DFT results

* ordered Mg0.75Cd0.25S (space group P-4m2, No. 115): r2SCAN+rVV10 calculated electronic band gap 3.1 eV
* LaNbO4 (lanthanum niobate) (space group P2_1/c, No. 14): DFT-HSE06 calculated electronic band gap 4.9 eV; vs measured: LaNbO4 (monoclinic fergusonite, C2/c): band gap 4.35 eV (powder, UV-vis diffuse reflectance)